{"compound": "CsCl-type uranium arsenide", "method": "HSE", "average volume per atom [Å^3/atom]": 22.0, "observed": "UAs (Fm-3m): volume = 23.96 Å³/atom (diffraction)"}